crystal  space group  system  expt.  functional  remark  result
TaNbRu2  P4/mmm  -  -  PET-OMat-S (machine-learned potential)  -  shear modulus (Hill average) 74.95 GPa; Young's modulus (Hill average) 202.4 GPa; elastic constant C11 355.4 GPa; elastic constant C12 148.8 GPa; elastic constant C13 177.4 GPa; elastic constant C33 310.8 GPa
Ta3Nb4N7  I4mm  -  -  TPSS  doubtful: it includes the strain energy of another functional's geometry  energy relative to the I4/mmm order with 57% unlike pairs 7.046 meV/atom
moissanite-6H (SiC)  -  starting from the P63mc structure  C33 = 553 GPa (6-layer polytype, single crystal, 300 K), C44 = 163 GPa (6H), Poisson's ratio = 0.17 (6H), microindentation hardness = 25 GPa (6H, 300 K), longitudinal speed of sound = 13260 m/s (6H, 300 K)  PBEsol  -  elastic constant C33 544.8 GPa; elastic constant C44 158.2 GPa; energy relative to the wurtzite structure -3.41 meV/atom; Poisson's ratio (Hill average) 0.175; Vickers hardness (empirical estimate) 27.90 GPa; longitudinal speed of sound in a polycrystal 12.11 km/s
CrVSe4  Imma  under 0.5 GPa  -  HSE06  -  calculated band gap 0.00 eV
Ca3PbF8  P4/mmm  -  -  r2SCAN  -  calculated smallest direct gap 5.028 eV
MgZn2O3  Cc  -3% strain applied along the [001] axis  -  MACE-MPA-0 (machine-learned potential)  -  energy relative to the unstrained cell 4.005 meV/atom; uniaxial stress, positive in tension -3.421 GPa
SnGe6Pb  Pm  -  -  MACE-MPA-0 (machine-learned potential)  without LO-TO splitting  top optical phonon 238 cm-1
PtNiAl3  P3m1  at 16 GPa  -  TPSS  -  volume 13.6 Å³/atom
GaAl2Sb3  P3m1  -  -  PBE  -  volume 30.2 Å³/atom
LiBiO2  P-6m2  -  -  HSE06@PBE  -  calculated smallest direct gap 2.163 eV
ordered In0.5Ga0.5Te  P6_3mc  -  -  PBE+D3(BJ)  -  density 5.644 g/cm³; mean distance to the nearest neighbour 2.689 Å; lattice constant a 4.177 Å; lattice constant c 17.13 Å; mean distance from the Te site to its 3 nearest neighbours 2.768 Å
Au2Ni3Sn2  Cm  -  -  MACE-MPA-0 (machine-learned potential)  -  volume 17.1 Å³/atom
MgH2SeO5  C2/c  same cell size and shape as MgH2SO5  -  PBEsol  -  lowest optical phonon at the zone centre (negative if imaginary) 54.10 cm⁻¹
Na2CaOF2  P4/mmm  +0.5% (001) biaxial strain  -  PET-OMat-S+D3(BJ) (machine-learned potential)  -  energy relative to the unstrained cell 0.259 meV/atom; mean in-plane stress, positive in tension 0.497 GPa
IrAl6  I4/mmm  -  -  LDA  -  density of states within about 0.2 eV of the Fermi level 0.344 states/eV per atom
SnSi7  P-43m  -  -  SevenNet-l3i5 (machine-learned potential)  -  bulk modulus 76 GPa
ordered W0.5Mo2.5CrN4  Cm  -  -  HSE06  -  calculated band gap 0.00 eV
ordered Hf0.25Zr0.75O2  I-42m  +1.5% (110) biaxial strain  -  PET-OMat-S (machine-learned potential)  -  volume 11.7 Å³/atom
face-centered cubic Ni  -  -  shear modulus = 80 GPa, Young's modulus = 200 GPa (fcc, 298 K), C11 = 246.5 GPa (fcc)  PBEsol  -  density of states within about 0.2 eV of the Fermi level 1.620 states/eV per atom; mean Fermi velocity 2.961 10⁵ m/s; spin polarisation near the Fermi level -79.58 %; shear modulus (Hill average) 111.3 GPa; Young's modulus (Hill average) 287.8 GPa; elastic constant C11 324.9 GPa
CoPt3AgCd3  P4mm  -  -  PET-OMat-S (machine-learned potential)  -  energy of formation 0.00 eV/atom
LaBa2NbO6  P4/mmm  -  -  SevenNet-0 (machine-learned potential)  -  energy of formation -2.84 eV/atom
W6Mo  Fmmm  +2% (010) biaxial strain  -  EAM (force field)  -  energy relative to the unstrained cell 20.40 meV/atom; mean in-plane stress, positive in tension 9.902 GPa
CuAu-type NaBi  -  under 0.5 GPa  -  revPBE  -  lowest optical phonon at the zone centre (negative if imaginary) 98.33 cm⁻¹
Ta3CrN4  C2/m  under 10 GPa  -  PBEsol  doubtful  largest spin moment on one atom 1.112 μB